Hf3S3SeTe2 (P31m), ultrathin sheet, 1 monolayer by r²SCAN => ionization potential (IP) 5.1 eV
zinc-blende indium monophosphide (F-43m), (110) facet, thickness t = 4.2 Å by GGA-PBE => ionization potential (IP) 5.4 eV; vs measured: ionisation energy = 5.69 eV ((110) face, photoelectric threshold)